## InGaS2 (space group P-6m2), P substituting for S (next to 3 Ga), 6.25% P
PBE+D3(BJ) results
unit cell dimension a: 3.747 Å
c-axis lattice parameter: 15.62 Å
average nearest-neighbor distance at the 3-coordinate dopant site: 2.338 Å
change in cell volume per atom: -0.366 %

## rhombohedral SnGeSeTe (space group R3m)
DFT-PBE results
unit cell dimension a: 4.232 Å
c-axis lattice parameter: 22.21 Å

## MgHgIn4S8 (space group F-43m), Zn substituting for Hg, 1 in 4
DFT-r2SCAN results
unit cell dimension a: 10.84 Å
average nearest-neighbor distance at the 4-coordinate dopant site: 2.382 Å
change in cell volume per atom: -1.062 %

## TaNbN2 (space group P-6m2), W substituting for Ta, 1 in 8
DFT-PBE results
unit cell dimension a: 2.952 Å
c-axis lattice parameter: 11.55 Å
average nearest-neighbor distance at the 6-coordinate dopant site: 2.211 Å
change in cell volume per atom: -0.426 %

## InBPSb (space group P3m1)
DFT-PBE results
unit cell dimension a: 3.926 Å
c-axis lattice parameter: 6.671 Å
mass per unit volume: 5.190 g/cm3
mean nearest-neighbour distance: 2.218 Å
shortest interatomic contact: 1.985 Å

## tetragonal GeSiO₄ (space group I4₁md), boron substituting for germanium, 1/6 substitution
DFT (LDA) results
unit cell dimension a: 6.060 Å
c-axis lattice parameter: 5.488 Å
average nearest-neighbor distance at the 6-coordinate dopant site: 1.929 Å
change in cell volume per atom: -0.615 %

## hexagonal TaW₂MoS₈ (space group P6̄m2), nitrogen substituting for sulfur (site 4 of 4), 1/24 substitution
PBE+D3(BJ) results
unit cell dimension a: 3.181 Å
c-axis lattice parameter: 24.15 Å
average nearest-neighbor distance at the 3-coordinate dopant site: 2.023 Å
change in cell volume per atom: -0.378 %

## tetragonal MoGaAs (space group I4mm)
DFT-PBEsol results
unit cell dimension a: 3.280 Å
c-axis lattice parameter: 8.346 Å
mass per unit volume: 8.898 g/cm3
mean nearest-neighbour distance: 2.648 Å
shortest interatomic contact: 2.629 Å

## tetragonal Hf₃TaC₄ (space group P4/mmm)
DFT-PBEsol results
unit cell dimension a: 3.227 Å
c-axis lattice parameter: 9.106 Å

## rhombohedral Li₄TaBiNb₂O₁₂ (space group R3)
DFT-PBEsol results
unit cell dimension a: 5.176 Å
c-axis lattice parameter: 27.80 Å
mass per unit volume: 6.144 g/cm3
mean nearest-neighbour distance: 1.950 Å
average distance d_avg from Nb to the 6 nearest atoms: 1.990 Å

## cubic silicon diphosphide, boron substituting for phosphorus, 1/16 substitution
DFT-PBEsol results
unit cell dimension a: 5.658 Å
average nearest-neighbor distance at the 4-coordinate dopant site: 2.082 Å
change in cell volume per atom: -1.825 %

## rhombohedral scandium aluminate (space group R3c), cadmium substituting for aluminum, 1/8 substitution
DFT-PBE results
unit cell dimension a: 5.168 Å
c-axis lattice parameter: 13.68 Å
average nearest-neighbor distance at the 6-coordinate dopant site: 2.231 Å
change in cell volume per atom: 4.968 %

## monoclinic GeSi₁₁ (space group Cm)
DFT-PBEsol results
unit cell dimension a: 14.31 Å
b: 3.842 Å
c-axis lattice parameter: 9.189 Å

## inverse Heusler Mn₂RuSi
DFT-PBEsol results
remark: doubtful
unit cell dimension a: 5.717 Å
measured: a = 5.826 Å

## Sr2HfTiO6 (space group P4/mmm)
DFT-PBE results
unit cell dimension a: 5.714 Å
c-axis lattice parameter: 4.076 Å
mass per unit volume: 6.210 g/cm3
mean nearest-neighbour distance: 2.164 Å
average distance d_avg from Hf to the 6 nearest atoms: 2.064 Å

## Cu2SnBi (space group P-6m2), As substituting for Sn, 1 in 8
DFT-PBE results
unit cell dimension a: 4.302 Å
c-axis lattice parameter: 5.143 Å
average nearest-neighbor distance at the 6-coordinate dopant site: 2.677 Å
change in cell volume per atom: -1.016 %